Simulation summary

| Compound | Symmetry | Functional | Share of its atoms other than O and H that dissolve or leave as gas at pH 1 and 0.8 V [%] | Volume of the solids with oxygen that it turns into at pH 1 and 0.8 V, over its own | Driving force to decompose in water at pH 1 and 0.8 V [eV per atom] |
|---|---|---|---|---|---|
| PtHg | C2/m | a Pourbaix diagram (r2SCAN, with tabulated energies of ions and oxides) | 0.00 | 0.0 | 0.07 |